First-principles data

Y2O2Te [I4/mmm], -1% equibiaxial strain in (110)
functional: optB88-vdW
average volume per atom: 19.0 Å^3/atom

chalcopyrite AlAgSe2
functional: WC
average volume per atom: 24.1 Å^3/atom
experiment: volume = 23.83 Å³/atom (diffraction)

Pb6SSeTe4 [Cm]
functional: r2SCAN+rVV10
average volume per atom: 32.0 Å^3/atom

CdSbO2F [P21/m]
functional: rev-vdW-DF2
average volume per atom: 15.7 Å^3/atom

SnZnCdMgS4 [I-4]
functional: hybrid DFT (HSE06)
average volume per atom: 25.0 Å^3/atom

Cd3SSe2 [P3m1], +2.4% uniaxial strain parallel to [0001]
functional: DFT (PBEsol)
average volume per atom: 27.1 Å^3/atom

GeSe2 [I-42d], -1.5% equibiaxial strain in (110)
functional: DFT (r2SCAN)
average volume per atom: 27.8 Å^3/atom

CdLi2SiSe3Te [Cm]
functional: MS2
average volume per atom: 25.1 Å^3/atom

Hf4Sr4O11 [Amm2]
functional: DFT (r2SCAN)
average volume per atom: 14.3 Å^3/atom

ordered In0.8Ga0.2N [I-4], +1.2% equibiaxial strain in (001)
functional: hybrid DFT (HSE06)
average volume per atom: 14.7 Å^3/atom

SrZnGeSe4 [Ama2]
functional: DFT (PBEsol)
average volume per atom: 26.2 Å^3/atom

Ir4Mg2SrSi4 [I-42m], at 5 GPa
functional: DFT (r2SCAN)
average volume per atom: 17.4 Å^3/atom

TaZrK2O6 [Fm-3m]
functional: SevenNet-l3i5 (machine-learned potential)
average volume per atom: 14.1 Å^3/atom

Pd4InSn2Sb [I4/mmm]
functional: hybrid DFT (HSE06)
average volume per atom: 20.6 Å^3/atom

HfLaNO2 [Imma], at 2.5 GPa
functional: DFT (r2SCAN)
average volume per atom: 13.6 Å^3/atom

InCs2Sb [P21/m], -1% uniaxial strain parallel to [010]
functional: AM05
average volume per atom: 48.0 Å^3/atom

AgCuPt6Fe2 [Cm]
functional: EAM (force field)
average volume per atom: 13.8 Å^3/atom

C6H2B2Cl2O4 [P-1], at 2 GPa
functional: DFT (LDA)
average volume per atom: 10.7 Å^3/atom
experiment: C6H2B2Cl2O4 (P-1) at ambient pressure: volume = 13.04 Å³/atom (100 K, diffraction)

ordered Cs0.5K0.5CdAs [P3m1]
functional: DFT (PBEsol)
average volume per atom: 34.7 Å^3/atom

Ni2IrSi6 [I4/mmm]
functional: DFT (r2SCAN)
average volume per atom: 13.7 Å^3/atom

CO2 [C2/c], at 6 GPa
functional: HSE06+D3(BJ)
average volume per atom: 11.5 Å^3/atom
experiment: CO2 (Pa-3) at ambient pressure: volume = 14.82 Å³/atom (150 K, diffraction)

CCl3F3Si [C2/m], at 2 GPa
functional: HSE06+D3
average volume per atom: 18.5 Å^3/atom
experiment: CCl3F3Si (C2/m) at ambient pressure: volume = 21.24 Å³/atom (diffraction)

BiBa2O3F [P4/nmm]
functional: DFT (r2SCAN)
average volume per atom: 20.3 Å^3/atom

TiMn4Al [F-43m], -3% biaxial strain in the (111) plane
functional: vdW-DF-cx
average volume per atom: 11.6 Å^3/atom